First-principles data

Calculations on GeSSnTe (Pm) (uniaxially strained by +1.5% along [010]) with TPSS yield an electron effective mass of 0.29 electron masses.
With HSE06, we obtain for O4SeTe (Ima2) a calculated band gap of 4.13 eV.
With r²SCAN, we obtain for CaAsF (Cmcm) (remark: doubtful: the k-mesh, or the interpolation on it, may be too coarse) a density of states within about 0.2 eV of the Fermi level of 0.112 states/eV per atom.
Calculations on Al3As4Ga (R3m) (biaxially strained by -1% in the (0001) plane) with CHGNet 0.3.0 (machine-learned potential) yield an energy relative to the unstrained cell of 0.785 meV/atom and a mean in-plane stress, positive in tension of -0.598 GPa.
Calculations on CaNi3O8Ru (R-3m) with PBEsol (remark: doubtful) yield a formation energy of -1.24 eV per atom.
With sX-LDA, we obtain for melilite-type Ca2Ge2O7Zn a calculated smallest direct gap of 4.746 eV.
Calculations on GeLaMn (Pmmn) (up-up-down-down antiferromagnetic order) with r2SCAN+SOC yield a magnetic moment of 0.00 μB per atom.
With HSE12s+SOC, we obtain for AuPbY (P63/mmc) (in the YCuPb lattice) a calculated band gap of 0.00 eV.
With DD-r2SCANH, we obtain for CH3SiNO (Pnma) (pressurized to 6 GPa) a calculated band gap of 8.32 eV.
Calculations on MoMnRuZn (F-43m) with PBEsol yield a density of 9.993 g/cm³, a mean distance to the nearest neighbour of 2.578 Å, a lattice constant a of 5.953 Å and a mean distance from the Ru site to its 8 nearest neighbours of 2.578 Å.
With SCAN, we obtain for CaO5Pb2 (P-1) an onset of strong absorption (10 per μm) of 2.004 eV, a reflectance at 589 nm of 20.01 %, a refractive index at 589 nm of 2.493, an extinction coefficient at 589 nm of 0.516, a refractive index at 193 nm of 1.791 and an extinction coefficient at 193 nm of 0.682.
Calculations on Heusler FeCo2Ge (Fm-3m) with PBEsol+SOC yield a largest spin moment on one atom of 2.798 μB and a largest orbital moment on one atom, in size of 0.071 μB.
With r2SCAN+SOC, we obtain for Sc2Re2BC2 (P1) (remark: doubtful: it includes the strain energy of another functional's geometry) a formation energy of -0.48 eV per atom.
Calculations on Sc6SeTe (Amm2) (biaxially strained by +3% in the (001) plane) with HSE06 yield a calculated band gap of 0.00 eV.
Calculations on S3Ti (P21/m) ([010]–[001] shear strain: +3%) with HSE06+D3 yield a calculated band gap of 1.04 eV. Experimentally, unstrained S3Ti (P21/m) has a band gap of 0.9 eV (77 K, photocurrent spectroscopy).
Calculations on NiAs-type IrSn (P63/mmc) (-1.5% biaxial strain in the (11-20) plane) with LDA yield a calculated band gap of 0.00 eV.